Simulation summary

Formula  Space group  Case  Method  Remark  Volume [Å³/atom]  observed
C1 Si7 Sn4  #156  -  r²SCAN  -  23.2  -
Cd3 Ge1 S3 Te1  #38  biaxially strained by -3% in the (001) plane  PET-OMAD-S (machine-learned potential)  -  24.9  -
Cs2PbZn2S4  C2/m  +0.8% biaxial strain in the (001) plane  PET-OMat-S (machine-learned potential)  -  29.0  -
sodium titanium disulfide (NaTiS₂)  #164  at a pressure of 10 GPa  AM05  -  15.9  NaTiS2 (R-3m) at ambient pressure: volume = 17.87 Å³/atom (diffraction)
Ba2 Ir1 O6 Sc1  #123  P4/mmm ordered phase, 67% dissimilar pairs  MACE-MPA-0 (machine-learned potential)  -  14.1  -
Sc3CoGa3Ge2  P-62m  -  LDA  -  15.9  -
Au1 Bi1 Cd2 Sn1  #156  -  MACE-MPA-0 (machine-learned potential)  -  27.4  -
Fe7Pd  I4/mmm  -  N12  -  11.8  -
Sn2 Sr1 Zn2  #11  -  PBEsol  -  23.7  -
LiAgInTaTe4  P222  -  PBEsol  -  31.9  -
Au1 Cu2 Ga1 Hf4  #166  -  HSEsol  -  17.5  -
calcium thioaluminate (CaAl₂S₄)  #97  +1.6% [100] uniaxial strain  PET-OMAD-S (machine-learned potential)  -  21.3  -
Al2 Cu1 Ti2  #107  biaxially strained by -1% in the (001) plane  EAM (force field)  doubtful: it relaxed to a cell whose proportions differ from the given one's by over 8%  16.2  -
ordered AlSb₀.₅P₀.₅  #122  -  TPSS  -  26.2  -
Se5 V1  #63  FM  r2SCAN+D3(BJ)  -  23.7  -
Hf1 Sn1 Te4  #164  at a pressure of 2 GPa  r2SCAN+D3(BJ)  -  29.8  -
Bi3NbO7  C2221  +1.6% biaxial strain in the (010) plane  CHGNet 0.3.0+D3(BJ) (machine-learned potential)  -  15.1  -
NbW4V5  P4/mmm  -  r2SCAN+rVV10  -  14.5  -
Cr1 Rb1 Se2  #15  -  HSE06  doubtful: it relaxed to a cell whose proportions differ from the given one's by over 8%  33.6  -
Cs2YScSe4  P-3m1  +2.4% biaxial strain in the (11-20) plane  BEEF-vdW  -  33.0  -
Fe1 Ge1 Ti1  #194  -  r²SCAN  -  13.2  -
Cd2 Mg3 O6 Zn1  #156  -  HSE06  -  13.4  -
MoRu12  Im-3  -  GFN1-xTB (tight binding)  -  15.4  -
Cd1 Cl12 Cs4 In2  #166  -  PET-OMAD-S (machine-learned potential)  -  29.3  -
Nb5 Se4  #87  -  r²SCAN  -  18.9  -
thiourea phase I (CH₄N₂S)  -  at a pressure of 1 GPa  r2SCAN+D3(BJ)-ATM  -  9.9  -
LaCuAl4Ge2  R-3m  -  r²SCAN  -  19.8  -
vacancy-ordered double perovskite cesium tellurium bromide  -  -  CHGNet 0.3.0 (machine-learned potential)  -  40.0  volume = 35.85 Å³/atom (diffraction)
C₆H₅IN₂  #2  at a pressure of 4 GPa  r2SCAN+D3(BJ)  -  10.6  -
Al1 Ga1 Ni4 Ti2  #123  -  HSE06  doubtful: it relaxed to a cell whose proportions differ from the given one's by over 8%  12.6  -
sodium cyanide (NaCN)  #9  at a pressure of 0.5 GPa  SOGGA  -  15.8  -
Pb1 S1 Se1 Sn1  #10  -  MS-B86bl  -  27.2  -